Computed values

According to EAM (force field), AlCuPt2 in P2/m, No. 10 (-1% uniaxial strain along [001]) (remark: doubtful: it relaxed to a cell whose proportions differ from the given one's by over 8%) has an atomic volume of 14.0 Å^3/atom. At the DFT (PBEsol) level, Ni3Pb4Pt2 in P3m1, No. 156 shows an atomic volume of 18.7 Å^3/atom. According to DFT-LDA, cubic Heusler GeMn3 in Fm-3m, No. 225 has an atomic volume of 11.0 Å^3/atom. According to vdW-DF2, chalcopyrite zinc germanium arsenide in I-42d, No. 122 (at 0.5 GPa) has an atomic volume of 25.6 Å^3/atom. In experiments on ZnGeAs2 (I-42d) at ambient pressure, the volume is 22.40 Å³/atom (diffraction). At the r2SCAN+rVV10 level, Ni2Se in Cmcm, No. 63 shows an atomic volume of 15.2 Å^3/atom. At the HSE06+D3 level, C5H5ClIN in P2_1/m, No. 11 shows an atomic volume of 14.5 Å^3/atom. As measured, it has a volume of 14.63 Å³/atom (295 K, diffraction). At the r2SCAN meta-GGA level, RuCu3Al3 in R3m (+1% uniaxial strain along [11-20]) shows an atomic volume of 13.4 Å^3/atom. According to vdW-DF2, Hf5Pd in Cmmm, No. 65 (+0.5% uniaxial strain along [100]) has an atomic volume of 22.1 Å^3/atom. According to DFT (PBEsol), CoSiW in F-43m, No. 216 has an atomic volume of 13.9 Å^3/atom. According to MACE-MPA-0 (machine-learned potential), CrPV in P-62m, No. 189 has an atomic volume of 11.8 Å^3/atom. At the r2SCAN+rVV10 level, C3Ge2Si4Sn in Imm2, No. 44 (-0.5% biaxial strain in the (100) plane) shows an atomic volume of 15.9 Å^3/atom. At the DFT (PBEsol) level, Mn2Li3Au3 in Pmmm (remark: not the ground state) shows an atomic volume of 15.0 Å^3/atom.